Calculated properties

- NbO4Ru (No. 113), (100)-oriented surface, 7.2 Å thick film: DFT (PBEsol) vacuum work function 6.16 eV
- CaGa2Pt2 (No. 139), (100)-oriented surface, 4.1 Å thick film: HSE06 hybrid DFT vacuum work function 3.58 eV
- Pd2Zn5 (P4/mbm), (100) surface, 13.1 Å film: HSE06 hybrid DFT vacuum work function 4.28 eV
- K2VCl3F (Immm), (010) surface, 12.2 Å film: DFT (PBEsol) (remark: not the ground state) vacuum work function 2.77 eV
- AuBaMg2, thin film exposing the (001) face, film thickness ~13 Å, plane indexed on the ordered lattice, Cd replacing the outermost Mg atoms: HSE06 hybrid DFT vacuum work function 3.33 eV
- MoO4Zr (No. 65), (100)-oriented surface, 6.7 Å thick film: r2SCAN meta-GGA vacuum work function 4.90 eV
- Ag2Au3CuIn2 (No. 8), (010)-oriented surface, 7.5 Å thick film: vdW-DF3-opt1 vacuum work function 4.54 eV
- Ba5Ca (No. 38), (110)-oriented surface, 9.1 Å thick film: r2SCAN meta-GGA (remark: doubtful: the cells may differ in a second way, such as a distortion that only some of them made, so their differences needn't come from the stated change) vacuum work function 2.27 eV
- CoGa3Ge2La3 (No. 189), (10-10)-oriented surface, 18.6 Å thick film: r2SCAN meta-GGA vacuum work function 2.63 eV
- HfIr2Mn (No. 225), (110)-oriented surface, 4.4 Å thick film: v2-sregTM vacuum work function 4.36 eV
- Ni3PdSc4 (No. 166), (10-10)-oriented surface, 5.2 Å thick film: DFT (PBEsol) vacuum work function 3.36 eV
- Ag3Al2Au8 (No. 65), (010)-oriented surface, 22.4 Å thick film: DFT-LDA vacuum work function 4.36 eV
- AlBaZn2 (No. 166), (11-20)-oriented surface, 6.6 Å thick film: r2SCAN+SOC vacuum work function 3.22 eV
- Zr2Ti2C3 (C2/m), (001) surface, 10.5 Å film: HSEsol vacuum work function 3.40 eV
- Ba4InO, thin film exposing the (001) face, film thickness ~9 Å, plane indexed on the ordered lattice, Ca replacing the outermost Ba atoms: rev-vdW-DF2 vacuum work function 2.54 eV
- titanium ditelluride (TiTe2) (No. 166), two-dimensional crystal, 4 layers thick: r2SCAN meta-GGA vacuum work function 4.96 eV [expt.: TiTe2 (1T-CdI2 type, P-3m1): work function 5.5 eV ((001) face, very-low-energy electron diffraction)]
- AuHfIn (No. 187), (11-20)-oriented surface, 4.7 Å thick film: HSE06 hybrid DFT vacuum work function 4.49 eV
- AlNi4ZnZr2 (No. 164), (10-10)-oriented surface, 7.0 Å thick film: r2SCAN meta-GGA vacuum work function 3.77 eV
- C3Nb2Zr2 (No. 166), (11-20)-oriented surface, 4.8 Å thick film: HSE06 hybrid DFT vacuum work function 3.38 eV
- Pt2RhTi3, thin film exposing the (110) face, approximately 8 Å in thickness, {110}-oriented in the parent tetragonal frame, palladium in place of the outermost platinum: HISS (remark: doubtful) vacuum work function 4.02 eV
- CNTa2 (No. 187), (11-20)-oriented surface, 7.4 Å thick film: optB88-vdW vacuum work function 4.69 eV
- CuPt2 (No. 63), (100)-oriented surface, 3.8 Å thick film: HSE06 hybrid DFT vacuum work function 5.19 eV
- Cu4Ni4Pd (No. 139), (001)-oriented surface, 5.3 Å thick film: optPBE-vdW vacuum work function 5.02 eV
- Co2Fe3Ni (No. 99), (110)-oriented surface, 3.5 Å thick film: HSE06 hybrid DFT vacuum work function 4.17 eV